DFT results

(010) delta-CsPbI3 surface, thickness t = 7.1 Å; r2SCAN; ionization potential: 6.1 eV; vs expt.: CsPbI3 (orthorhombic perovskite, Pnma): ionisation energy = 6.25 eV (film, UPS with fitted band onset)
In3GaN4 (P3m1), Sn substituting for Ga, 1 in 4; PBE+D3; calculated electronic gap between occupied and empty levels: 0.000 eV
MoAl5 (P-1), neutral aluminum monovacancy (next to 10 Al and 2 Mo), in the molybdenum-rich limit, using a cell of 36 atoms; PBEsol (remark: doubtful: it includes the strain energy of another functional's geometry); ΔE_f: 1.0 eV
GaN; HSE06@PBE; calculated largest eigenvalue gap in the neighborhood of the Fermi level: 2.936 eV; calculated electronic gap between occupied and empty levels: 2.936 eV; vs expt.: band gap = 3.4 eV (wurtzite, optical)
RhAuPb4 (I422); PET-OMat-S (machine-learned potential); E_form: -0.1 eV per atom
ordered Na0.5Li0.5AgIn2S4 (C2); PBE (remark: doubtful: it includes the strain energy of another functional's geometry); mixing enthalpy with respect to I-4 LiAgIn2S4 and I-4 NaAgIn2S4: 5.018 meV/atom
Ta2O5, (010) film, about 13 Å thick, with Se for the outermost O; LDA (remark: doubtful); DOS within ~0.2 eV of E_F: 0.402 states/eV per atom
ordered Hf0.5Zr0.5SSe (Pm), neutral sulfur on the selenium site (next to 2 Hf and 1 Zr), 24-atom supercell; r²SCAN+D3(BJ); average displacement of first-nearest-neighbor atoms away from the defect site: -0.023 angstrom; maximum host-atom displacement Δr_max: 0.026 angstrom
(110) ordered W0.2Mo0.8 surface (I4/m), thickness t = 14.8 Å; RPBE (remark: doubtful: it includes the strain energy of another functional's geometry); γ_surf: 3.1 J/m²
YbTe, (001) surface slab, ~12 Å thick, outermost Yb replaced by Zn; PBEsol (remark: doubtful); calculated VBM–CBM gap: 0.0 eV
BiSbTe3, As substituting for Te (next to 2 Bi and 1 Sb) in a sheet, 1 in 12; PBE; lattice parameter a: 4.311 angstrom; b-axis lattice constant: 7.523 angstrom; geometric thickness (center to center of the outermost atoms): 7.603 angstrom; average of the 3 shortest interatomic distances from the doping site: 2.808 angstrom; relative change in area per atom: -1.949 %
RhSb2Se8 (P-1); revPBE (remark: doubtful: it includes the strain energy of another functional's geometry); mixing enthalpy with respect to R-3 Rh3Se8 and R-3 Sb3Se8: 25.22 meV/atom
MnNi2In (Fm-3m), neutral nickel monovacancy, relative to the pure elements, supercell of 32 atoms; PET-OMat-S (machine-learned potential); ΔE_f: 0.5 eV
Sb4SSe3Te2 (Cm); SevenNet-0+D3(BJ) (machine-learned potential); E_form: -0.3 eV per atom
SiGeN2O (Cc); WC (remark: doubtful: it includes the strain energy of another functional's geometry); E_form: -1.1 eV per atom
Li4H3ZnN3 (Imm2), C substituting for N (site 1 of 2), 16.7% C; PBE; net spin magnetic moment per cell: 1 μ_B; maximum local spin moment: 0.327 μ_B
rock-salt ScN (Fm-3m), (001) surface, 13.5 Å film; HSE06; ionization potential: 4.1 eV
Zn2C (Pnnm), lithium atom occupying a zinc lattice site, site fraction 1/16; r2SCAN (remark: doubtful: it includes the strain energy of another functional's geometry); substitution energy: -0.6 eV
SnTe2 (I41/amd), neutral Cu interstitial, 24-atom cell; PBEsol; DOS within ~0.4 eV of E_F: 0.608 states/eV per atom
ordered PbS0.8Te0.2 (R-3m); PBE; E_form: -0.5 eV per atom
(001) ordered Hf0.5Ti0.5O2 surface (P-421m), thickness t = 18.5 Å; PBEsol; conduction band minimum below the vacuum level: 2.7 eV
CaCu5-type LaNi5, neutral nickel monovacancy (6-fold site), 36-atom supercell; PBEsol; DOS within ~0.4 eV of E_F: 1.089 states/eV per atom; degree of spin polarisation around E_F: -27.16 %; net spin magnetic moment per cell: 7.196 μ_B; maximum local spin moment: 0.316 μ_B
(110) TiHfCN surface (P4/mmm), thickness t = 8.9 Å; WC; DOS within ~0.2 eV of E_F: 0.243 states/eV per atom
(001) LiAg surface (I41/amd), thickness t = 4.5 Å; PBE; mean nearest-neighbour (NN) spacing: 2.805 angstrom; film thickness measured between the outermost atomic centers: 3.272 angstrom; separation of the closest pair of atoms: 2.769 angstrom